First-principles data

| Formula | Space group | System | Theory | Remark | Result | expt. |
|---|---|---|---|---|---|---|
| Ag2Hf3La2O10 | I4/mmm, no. 139 | - | MACE-MPA-0+D3(BJ) (machine-learned potential) | - | atomic volume 14.3 Å³ per atom | - |
| BaAl2TiO6 | P4/mmm | - | LDA | - | hole eff. mass (directional harmonic avg.) 1.690 m_0 | - |
| W3MoB8 | P3m1 | - | PBE | - | atomic volume 9.2 Å³ per atom | - |
| BN2Sc | P4/mmm, no. 123 | - | PET-MAD-S 1.6 (machine-learned potential) | - | formation energy from the elements -0.10 eV per atom | - |
| chalcopyrite MgP2Si | - | biaxially strained by +3% in the (001) plane, cell otherwise fixed | PBE | - | low-frequency dielectric constant 11.9 | - |
| Pb2NbTaO6 | P4/mmm | - | SevenNet-0 (machine-learned potential) | - | formation energy from the elements -2.02 eV per atom | - |
| CaCu5-type Co5La | - | - | PBEsol | - | magnetic moment 1.16 μ_B/atom | saturation moment per atom 1.18 μB (CaCu5 type) |
| GeN4PbSi | Pm, no. 6 | - | PBE | - | atomic volume 13.7 Å³ per atom | - |
| willemite-II N4Si3 | - | - | PBEsol | - | energy relative to the P63/m phase 83.98 meV/atom | - |
| NbRu2Ti | P4/mmm, no. 123 | uniaxial [110] strain of -2.25% | PBEsol | - | near-Fermi-level density of states (DOS, window half-width ≈ 0.2 eV) 0.785 states/eV per atom; ⟨vF⟩ 3.640 10⁵ m/s; E(ε) − E(0) 5.832 meV/atom; longitudinal stress in uniaxial tension (+) or compression (−) -5.088 GPa | - |
| MgO2Zn | Pm, no. 6 | under +1.5% shear between [001] and [010] | PBEsol | - | low-frequency dielectric constant 7.6 | - |
| Co8MoNb3 | P-4m2, no. 115 | pressure: 3 GPa | PBE | doubtful | magnetic moment 0.24 μ_B/atom | - |
| O8TaV2W | Cmm2, no. 35 | in the TaNb2WO8 lattice | RPBE | - | near-Fermi-level density of states (DOS, window half-width ≈ 0.4 eV) 0.382 states/eV per atom; spin polarization near the Fermi level 37.00 %; maximum local spin moment 1.699 Bohr magnetons | - |
| AlO6Y3 | R3, no. 146 | - | revPBE | - | calculated minimum vertical band gap 4.901 eV | - |
| HfZr4AlN6 | Pm | - | PBEsol | - | mean bond length between the Al site and its 6 nearest neighbours 2.121 Å | - |
| MgO5Zr2 | Cmcm, no. 63 | - | rigid-ion Morse (force field) | - | atomic volume 13.8 Å³ per atom | - |
| LaO4PbSc | I4mm, no. 107 | uniaxial [001] strain of +1.5% | PBE | - | average electron effective mass 0.45 m_0 | - |
| SnHf3O8 | Cmmm | - | PBE | - | D_calc 8.526 g/cm³; average nearest-neighbor distance 2.094 Å; a-axis length 6.849 Å; b 6.889 Å; lattice parameter c 6.457 Å; mean bond length between the Hf site and its 6 nearest neighbours 2.095 Å | - |
| WMoSe4 | P-6m2 | - | r2SCAN | - | calculated band gap 1.01 eV | Mo0.5W0.5Se2 (monolayer, P63/mmc): optical gap 1.57 eV (monolayer, 300 K, photoluminescence) |
| BaCaO6V2 | P4/mmm, no. 123 | - | SevenNet-0 (machine-learned potential) | - | shear modulus (VRH average) 48.36 GPa; E_Hill 130.7 GPa; single-crystal elastic constant C11 171.3 GPa; single-crystal elastic constant C12 119.2 GPa; single-crystal elastic constant C13 132.3 GPa; single-crystal elastic constant C33 232.7 GPa | - |
| Ge2NbTi | Cmmm, no. 65 | pressure: 7.5 GPa | r2SCAN | - | near-Fermi-level density of states (DOS, window half-width ≈ 0.2 eV) 0.445 states/eV per atom; ⟨vF⟩ 4.557 10⁵ m/s | - |
| PtNiAl2 | Pmn21 | - | PBE | - | near-Fermi-level density of states (DOS, window half-width ≈ 0.2 eV) 0.351 states/eV per atom | - |
| SiGe | Pmma | -0.5% biaxial strain in the (001) plane | PBE | - | longest Si–X distance (X = first-shell neighbor) 2.419 Å; perpendicular strain ε⊥ along the (001) normal 0.361 % | - |
| Mg2SnSiN4 | C2 | - | SevenNet-l3i5 (machine-learned potential) | - | shear modulus (VRH average) 73.95 GPa; E_Hill 188.8 GPa; νH 0.277; polycrystalline longitudinal elastic wave velocity vl 7.579 km s⁻¹; aggregate shear-wave velocity VS 4.210 km s⁻¹; θD^el 601.4 K | - |